Calculated properties

LuHfH4 (lutetium hafnium hydride) in #123 by DFT (r2SCAN) => heat of formation -0.66 eV/atom
BiZnO2F in P21/m by r2SCAN+rVV10 => heat of formation -1.80 eV/atom
Bi2CoO6 (bismuth cobalt oxide) in #150 by r2SCAN+U => heat of formation -1.09 eV/atom
BaLaAgS3 (barium lanthanum silver sulfide) in #12 by r2SCAN+rVV10 => heat of formation -1.92 eV/atom
2H-CuFeO2 by r2SCAN+U => heat of formation -1.26 eV/atom [observed: CuFeO2 (R-3m): formation enthalpy = -1.329 eV/atom (298 K)]
Tm6PuO12 (thulium plutonium oxide) in #148 by DFT (r2SCAN) => heat of formation -3.79 eV/atom
Sc2MgS (scandium magnesium sulfide) in #160 by DFT (r2SCAN) => heat of formation -1.00 eV/atom
Zr6ZnAl intermetallic in #123 by DFT (r2SCAN) => heat of formation -0.22 eV/atom
KLiBeH4 (potassium lithium beryllium hydride) in #11 by DFT (r2SCAN) => heat of formation -0.36 eV/atom
AlNSBr3 in #14 by r2SCAN+rVV10 => heat of formation -0.69 eV/atom
Tl3Cu4USe6 (thallium copper uranium selenide) in #14 by DFT (r2SCAN) => heat of formation -0.65 eV/atom
Cs6Dy21S34Cl in #12 by r2SCAN+rVV10 => heat of formation -2.37 eV/atom
BeAl2S4 (beryllium aluminum sulfide) in #121 by DFT (r2SCAN) => heat of formation -1.25 eV/atom
Zr2TiPd4Sb4 in I-42m by DFT (r2SCAN) => heat of formation -0.77 eV/atom
Ti6Ge5 (titanium germanide) in #72 by DFT (r2SCAN) => heat of formation -0.71 eV/atom [observed: formation enthalpy = -771.1 kJ/mol (powder, 298 K, Knudsen effusion mass spectrometry)]
Cs2KGdI6 (cesium potassium gadolinium iodide) in #225 by r2SCAN+rVV10 => heat of formation -1.68 eV/atom
ZnCoPu2O8 in Cmmm by r2SCAN+U => heat of formation -2.20 eV/atom
NbCrFe intermetallic in #74 by DFT (r2SCAN) => heat of formation 0.09 eV/atom
C8H17N3O4S2 in P21 by r2SCAN+rVV10 => heat of formation -0.32 eV/atom
EuVO4 (europium vanadium oxide) in #88 by DFT (r2SCAN) => heat of formation -2.97 eV/atom
KLiWF6 (potassium lithium tungsten fluoride) in #15 by r2SCAN+U => heat of formation -2.94 eV/atom
D022-TiGa3 in I4/mmm by DFT (r2SCAN) => heat of formation -0.40 eV/atom
K3Cu2Br7 (potassium copper bromide) in #139 by r2SCAN+rVV10 => heat of formation -1.18 eV/atom
Na2PuCuSb2 (sodium plutonium copper antimonide) in #26 by r2SCAN+rVV10 => heat of formation -0.57 eV/atom
BaMg2Ag2In2 intermetallic in #166 by DFT (r2SCAN) => heat of formation -0.31 eV/atom
Li6NI3 in #87 by DFT (r2SCAN) => heat of formation -1.02 eV/atom
hexagonal MnCoSi by DFT (r2SCAN) => heat of formation -0.37 eV/atom
CaLaPdSi2 in C2/m by DFT (r2SCAN) => heat of formation -0.85 eV/atom
Sc4PTe2Se in #10 by DFT (r2SCAN) => heat of formation -1.59 eV/atom
HoCrB4 (holmium chromium boride) in #55 by DFT (r2SCAN) => heat of formation -0.73 eV/atom
TiNiPdIn intermetallic in #216 by DFT (r2SCAN) => heat of formation -0.46 eV/atom
CoPd4Au intermetallic in #47 by DFT (r2SCAN) => heat of formation -0.02 eV/atom